DFT results

At the AM05 level, SrCdOSe [P6₃mc] shows an orientationally averaged effective hole mass (harmonic average) of 0.378 mₑ. At the r2SCAN level, Cd₂MgSTe₂ [Cm] shows a volume per atom of 31.0 A^3/atom. At the EAM (force field) level, 4H hexagonal silver (+1% biaxial strain parallel to (0001)) shows an E_strained − E_unstrained of 1.995 meV per atom and a mean in-plane stress σ∥ (positive = tensile) of 1.815 GPa. At the PBEsol+U level, Ce₃Ni₂O₆ [I4/mmm] shows a magnetic moment of 0.36 Bohr magnetons per atom. At the PBEsol level, TiRhCuGa [F-43m] (+2.4% biaxial strain in the (111) plane) shows an average DOS within approximately ±0.2 eV of the Fermi level of 0.812 states/eV per atom, a ⟨vF⟩ of 2.768 10⁵ m/s, an E_strained − E_unstrained of 14.66 meV per atom and a mean in-plane stress σ∥ (positive = tensile) of 6.903 GPa. According to HSE06, Ti₂Mo₂GeSi [P4mm] (keeping the Ti₂V₂GeSi lattice) has a calculated energy gap of 0.00 eV. According to PBEsol, Nb₄V₂Mo₃ [P3̄m1] has a frequency of the lowest Γ-point optical mode (negative values denote imaginary frequencies) of 118.2 1/cm, a ρph(300 K) in the ab plane of 13.33 μΩ·cm, a ρc (phonon-limited, 300 K) of 14.95 μΩ·cm, an EPC constant λ of 0.541 and a mean free path le of conduction electrons at room temperature of 5.319 nm. At the r2SCAN level, RbCdBiI6 [P312] (at 3 GPa) shows a length of lattice vector a of 7.662 Å, a c-axis lattice parameter of 7.134 Å, a density ρ of 5.349 g cm⁻³, an avg. NN distance rNN of 3.004 Å, a shortest Cd–neighbor distance in the first coordination shell of 2.944 Å and a maximum first-shell bond length around cadmium of 2.944 Å. At the r2SCAN level, MoAs2 [C2/m] (+4.5% uniaxial strain along [001]) shows a maximum first-shell bond length around molybdenum of 3.290 Å and an average transverse strain of -1.060 %. According to RPA@r2SCAN, MgWN₂ [P6₃mc] has an E_f of -0.63 eV/atom. At the PET-OMAD-S (machine-learned potential) level, Sr2GeSe4 [Ama2] (-1.5% biaxial strain in the (001) plane) shows a volume per atom of 27.6 A^3/atom. In the lab, unstrained Sr2GeSe4 (Ama2) shows a volume of 28.70 Å³/atom (diffraction). At the PET-OMAD-S (machine-learned potential) level, HfGe [Cmcm] shows an energy difference ΔE with respect to the Fm3̄m phase of -36.91 meV per atom. According to HSE06, ScSe [P-6m2] has an average DOS within approximately ±0.2 eV of the Fermi level of 1.122 states/eV per atom and a ⟨vF⟩ of 2.941 10⁵ m/s. At the LDA level, PbGe2SeTe2 [P3m1] shows a volume per atom of 26.5 A^3/atom. At the PBEsol level, BaAu₂SiSe₂Te₂ [C2] (keeping the BaAg₂SiSe₂Te₂ lattice) (remark: without LO-TO splitting) shows a highest Γ-point phonon frequency of 386 1/cm. According to PBEsol, MgVO3 [Cmcm] (-3% uniaxial strain along [001], other dimensions held) has a magnetic moment of 0.20 Bohr magnetons per atom.